Computed values

crystal & space group & system & expt. & theory & remark & net magnetic moment μ [Bohr magnetons per atom] \\
\hline
rhombohedral ZnNi3O4 & R-3m & (0001) plane strained biaxially by -1% & - & PBEsol+U & - & 0.0 \\
Mn2Ta2O7 & Fd-3m & spins ferromagnetic & - & PBE & - & 0.9 \\
rhombohedral Ni2OS & R-3m & - & - & PBEsol & - & 0.0 \\
hexagonal MoVTe4 & P-6m2 & - & - & rev-vdW-DF2 & - & 0.1 \\
Co & Fm-3m & - & saturation moment per atom 1.7 μB (fcc, approximate value) & PW91 & - & 1.7 \\
tetragonal VWN2Se2 & P4/mmm & (001) plane strained biaxially by +3% & - & PBE & - & 0.2 \\
orthorhombic TiV2NbO8 & Cmmm & - & - & PBEsol & - & 0.2 \\
B2 HfCo & Pm-3m & - & - & PBEsol & not the ground state; doubtful & 0.4 \\
orthorhombic ZnMn2O4 & Imma & - & - & LDA & - & 0.3 \\
rhombohedral NiFe & R-3m & - & NiFe (alloy, Fm-3m): saturation moment per atom 1.64 μB (magnetic induction) & PBE & - & 1.6 \\
cubic HgFeAl4Se8 & F-43m & - & - & PBEsol & - & 0.3 \\
Ba2TiRuO6 & P4/mmm & - & - & LDA & doubtful & 0.0 \\